Calculated properties

cubic antiperovskite Sr$_{3}$NBi by r2SCAN → a 5.230 Å, mass per unit volume 5.639 g/cm³, avg. NN distance r$_{NN}$ 2.832 Å; vs measured: a = 5.207 Å (Guinier powder XRD)
HfTiCN (#156) by r2SCAN (remark: doubtful: it includes the strain energy of another functional's geometry) → E$_{form}$ -1.34 eV per atom